Simulation summary

Compound  Space group  Method  Result  lab value
C12H10BrNO  P-1  r2SCAN+rVV10  electron DOS effective mass 5.4 m0; conduction-band effective DOS at 300 K 3.1e+20 cm⁻³; energy separation to the next conduction band 0.11 eV; hole mass 26 m0; density-of-states mass md* for holes 18 m0; VB effective density of states at 300 K 1.9e+21 cm⁻³  -
Tl3ReClF6  P4/mbm  r²SCAN  calculated minimum direct band gap 2.33 eV; calculated band gap in the presence of spin-orbit coupling 1.89 eV  -
MnFe6Ga  P-6m2  r²SCAN  dip position in the reflection spectrum 700 nm; R_min at the reflectivity dip 56 %  -
monoclinic TlGaSe2  C2/c  r2SCAN+rVV10  mean atomic volume 27.7 A^3/atom  volume 28.00 Å³/atom (diffraction)
Pd5S2  C2/c  r²SCAN  bulk modulus 133 GPa  -
YPd6Au5  Cmmm  r²SCAN  unscreened plasma energy of the conduction electrons 4.44 eV; minimum unscreened ħω_p over polarizations 4.37 eV; −Re(ε)/Im(ε) at a wavelength of 633 nm 0.09; opaque-surface solar absorptance α_sol 40 %; visible transmittance T_vis at a film thickness of 10 nm 25 %; width of the energy range where the principal components of Re ε differ in sign 0.00 eV  -
narsarsukite (Na2TiSi4O11)  -  r²SCAN  ΔEf -2.93 eV/atom  -
Zr2Al  Cmcm  r²SCAN  unscreened plasma energy of the conduction electrons 3.40 eV; minimum unscreened ħω_p over polarizations 2.79 eV; energy of the lowest plasmon mode 15.91 eV; −Re(ε)/Im(ε) at a wavelength of 633 nm 0.05; opaque-surface solar absorptance α_sol 40 %; visible transmittance T_vis at a film thickness of 10 nm 20 %  -